Calculated properties

[DFT-HSE06] CaPd3Ti4O12 [Im-3, no. 204], Ta incorporated on the Ti sublattice (Ta_Ti), 1/8 substitution: calculated widest gap near the Fermi level = 2.041 eV, calculated gap between filled and empty levels = 0.000 eV
[PET-MAD-S 1.6 (machine-learned potential)] Ca2AgGa6Sn [P-4m2, no. 115], neutral vacancy on the Ca sublattice (V_Ca), 30-atom cell, chemical potentials of the pure elements: formation energy = 2.31 eV
[DFT-r2SCAN] Sr2TiO3F2 [P4/nmm]: calculated widest gap near the Fermi level = 2.721 eV, calculated gap between filled and empty levels = 2.721 eV [lab value: band gap 3.36 eV (powder, 295 K, diffuse reflectance)]
[DFT-PBEsol] Zr8Bi [I4/mmm], (001) surface, 4.2 Å film: surface energy = 1.50 J/m2